First-principles data

compound & symmetry & method & remark & result & experiment \\
\hline
wurtzite SiGe & P6₃mc & PBEsol & without LO-TO splitting & highest zone-center phonon frequency 407 cm-1 & Si0.5Ge0.5 (diamond-type random alloy, Fd-3m): highest zone-centre phonon = 490 cm⁻¹ (film, 300 K, Raman scattering) \\
BiTaTe₄ & P-6m2 & LDA & doubtful: it includes the strain energy of another functional's geometry & formation energy -0.1 eV/atom & - \\